At the PET-OMat-S (machine-learned potential) level, A15 V3Pt (space group Pm-3n) (biaxial ε∥ = +1%, (001) plane) shows an average volume per atom of 14.1 Å³ per atom. Experiment gives unstrained V3Pt (Pm-3n) a volume of 13.89 Å³/atom (diffraction). At the DFT (PBEsol) level, Hf4BP3 (space group Pm-3m) shows an E_f of -1.11 eV/atom. According to DFT (PBEsol), TiCu2 (space group Cmcm) (-0.75% uniaxial strain along [001]) has an electronic DOS in a window of about ±0.2 eV centered on the Fermi energy of 0.543 states/eV per atom, a strain energy per atom of 0.473 meV per atom and a uniaxial tensile stress (negative in compression) of -1.690 GPa. According to SevenNet-0+D3(BJ) (machine-learned potential), SrTiAs2O8 (space group C2/c) has an average volume per atom of 14.0 Å³ per atom. According to r2SCAN meta-GGA, ordered In0.5Al0.5Te (space group Cm) has an average volume per atom of 32.8 Å³ per atom. According to TASK, ZrIrNiSn (space group R3m) (ε_[11-20] = -2.4%, uniaxial) has a calculated band gap of 0.00 eV. At the OFR2 level, Ge2Si2C (space group Imm2) shows a calculated band gap of 0.00 eV. According to DFT (PBEsol), Co2Pt2Fe (space group Imm2) has an E_f of -0.06 eV/atom. According to DFT (PBEsol), Cu3Ag3Sn2Bi2 (space group Pm) (remark: doubtful) has an electronic DOS in a window of about ±0.2 eV centered on the Fermi energy of 0.380 states/eV per atom. According to HSEsol, SrPbSi (space group Pnma) has a calculated band gap of 0.00 eV. At the HSE06 hybrid DFT level, chalcopyrite AgInS2 (space group I-42d) shows a length of lattice vector a of 5.913 Å, a cell length c of 11.35 Å, a density ρ of 4.799 g/cm^3, an average nearest-neighbour interatomic distance of 2.502 Å, a smallest first-neighbour distance of sulfur of 2.475 Å and a longest S bond length in the first coordination shell of 2.580 Å. In experiments on it, a = 5.82, c = 11.17 Å (chalcopyrite, 298 K) and the density is 4.97 g/cm³ (chalcopyrite). According to WC, LiNbCoAl (space group F-43m) has a calculated band gap of 0.47 eV. At the MACE-MPA-0 (machine-learned potential) level, Ca2Sc3O6 (space group C2/m) shows a lowest zone-center optical phonon frequency (negative if imaginary) of 93.84 cm^-1. At the MACE-MPA-0 (machine-learned potential) level, Pb3Cd2Se5 (space group R-3m) shows a GH of 18.72 GPa, a VRH Young's modulus of 49.78 GPa, an elastic stiffness constant C11 of 71.20 GPa, an elastic stiffness constant C12 of 38.38 GPa, an elastic stiffness constant C13 of 36.82 GPa and an elastic stiffness constant C33 of 71.80 GPa. According to RPA@r2SCAN, TaCu (space group Pm-3m) (remark: doubtful: it includes the strain energy of another functional's geometry) has an E_f of 0.20 eV/atom. According to DFT-LDA, CaK2Se2 (space group P-3m1) has an average volume per atom of 29.1 Å³ per atom. At the DFT-LDA level, Co3Al2Si (space group P4/mmm) (spins ferromagnetic) (remark: doubtful: it includes the strain energy of another functional's geometry) shows an E_f of -0.67 eV/atom. At the r2SCAN meta-GGA level, TaNi4Al3 (space group P4/mmm) shows an E_f of -0.55 eV/atom. According to vdW-DF-C09, Mg2VPN4 (space group Fmm2) (remark: doubtful: it includes the strain energy of another functional's geometry) has an E_f of -1.05 eV/atom. At the PET-OMat-S (machine-learned potential) level, VCu3 (space group Pm-3m) shows a K0 of 113 GPa. At the PBEsol+DMFT level, Zr2NiAu (space group Pmc21) shows a largest persistent d-electron local moment in the paramagnet of 0.073 μB, a maximum instantaneous local moment of a d shell of 1.050 μB and a quasiparticle mass renormalization of 1.067. According to LAK, Ge2Bi2Te5 (space group P1) (P1 site ordering, fraction of unlike pairs = 56%) (remark: doubtful: it includes the strain energy of another functional's geometry) has an E − E(Cm ordering) of 1.922 meV per atom. At the r2SCAN meta-GGA level, Fe3CuO (space group Pm-3m) shows an E_f of -0.14 eV/atom. According to HSE06 hybrid DFT, MnBi2O6 (space group P-31m) (remark: not the ground state) has a calculated band gap of 0.00 eV.